Within DFT-PBE, orthorhombic WMoN2 in #25 (-2% biaxial strain in the (010) plane) is found to have a volume per atom of 10 Å3/atom.

Within SevenNet-0 (machine-learned potential), orthorhombic MoFeNi2P2 in #38 (-2% biaxial strain in the (001) plane) is found to have a volume per atom of 12 Å3/atom.

Within LDA+U, a nanosheet of NiClI (-0.5% biaxial strain in its plane) is found to have a net spin moment of 0.7 μB per atom.

orthorhombic VWCN in #25 was studied in DFT-PBE, where its ρ equals 11.18 g/cm³, its mean NN distance equals 2.132 Å, its a-axis lattice constant equals 2.765 Å, its lattice parameter b equals 2.854 Å, its unit-cell edge length c equals 4.907 Å and its avg. NN distance at the V site (6 neighbors) equals 2.128 Å.

Within LDA (VWN), hexagonal WCrP2Cl2 in #187 is found to have a density of states within about 0.2 eV of the Fermi energy of 0.825 states/eV per atom.

NaLiTaNbO6 in R3 was studied in vdW-DF-cx (remark: doubtful: it includes the strain energy of another functional's geometry), where its E_form equals -2.8 eV/atom.

Within MACE-MPA-0+D3(BJ) (machine-learned potential), orthorhombic Cs2Sn2Br3I3 in #47 is found to have a polycrystalline shear modulus in the Voigt-Reuss-Hill approximation of 9.25 GPa, a Young's modulus (Voigt–Reuss–Hill average) of 23.97 GPa, a polycrystalline Poisson's ratio ν (Hill average) of 0.296, a longitudinal sound speed in the polycrystalline material of 2.721 km s⁻¹, a transverse acoustic velocity vT in polycrystalline form of 1.464 km s⁻¹ and a Debye temperature from elastic wave velocities of 138.6 K.

Within DFT-HSE06, orthorhombic Co2HfWO8 in #38 (remark: not the ground state) is found to have a largest atomic spin magnetic moment of 2.928 μB.

Within DFT-PBEsol, MgZn4O5 in I-4m2 (-2.25% uniaxial strain along [001], other dimensions held) is found to have a total energy per atom referenced to zero strain of 3.897 meV per atom and a stress along the uniaxial loading direction (positive for tension) of -3.654 GPa.

Within PBE0@PBE, stishovite (SiO2) in P42/mnm is found to have a calculated Eg^dir of 7.900 eV. Measurements on it find an optical gap of 8.75 eV (single crystal, 290 K, optical absorption threshold).

Within rVV10, orthorhombic B4N3P in #38 is found to have a volume per atom of 11 Å3/atom.

Within PET-OMat-S+D3(BJ) (machine-learned potential), rhombohedral ZnSiN2 in #160 is found to have a volume per atom of 10 Å3/atom.